First-principles data

O3-NaO2Sc; r2SCAN; volume 11.6 Å³/atom [observed: volume 11.77 Å³/atom (diffraction)]
AsGaInP (space group #160); HSE06; formation energy -0.35 eV/atom
AsMnNi2 (space group #225); r2SCAN; density 8.36 g/cm³; energy above competing phases 152 meV/atom; cohesive energy 4.03 eV/atom; states at Fermi level 0.48 per eV per atom
LaNi2Sn2 (space group #139); r2SCAN; formation energy -0.53 eV/atom